Calculated properties

Q: What does PBEsol give for cubic LiI (at a pressure of 1 GPa)?
A: The cell volume per atom is 24.7 Å³ per atom.
Measurements on LiI (Fm-3m) at ambient pressure find a volume of 27.00 Å³/atom (diffraction).

Task: estimate the MACE-MPA-0 (machine-learned potential) result for TiCoIrAl [No. 47].
Answer: cell volume per atom 13.5 Å³ per atom